Calculated properties

hexagonal PbZnS₂ [P-6m2, hexagonal] by rev-vdW-DF2 → E_f -0.49 eV/atom
orthorhombic CaMnSnO₄ [Imma, orthorhombic], +3% uniaxial strain parallel to [100] by GGA-PBE → magnetic moment per atom 0.71 Bohr magnetons per atom
SnSi3Ge4 [P-43m] by GGA-PBE → volume per atom 23.8 Å^3/atom
cubic cobalt [Fm-3m, cubic] by r²SCAN → volume per atom 10.9 Å^3/atom [lab value: volume 11.13 Å³/atom (diffraction)]
CoCl2, sheet, +1.5% uniaxial strain along a shortest lattice vector, other dimensions held by GGA-PBE → highest spin magnetic moment among all atomic sites 2.510 Bohr magnetons
rhombohedral PbTiN₂ [R-3m, rhombohedral], pressurized to 4 GPa by GGA-PBE → volume per atom 12.9 Å^3/atom
BAlP2 [P3m1] by GGA-PBE → calculated direct band gap 1.207 eV
Hg2Zn2S3Te [P3m1], +2.25% shear strain between [1-100] and [0001] by GGA-PBE → average nearest-neighbor distance ⟨d_NN⟩ 2.497 Å, shortest Zn–X distance (X in the first shell) 2.367 Å, distance from zinc to the furthest atom in its first coordination sphere 2.677 Å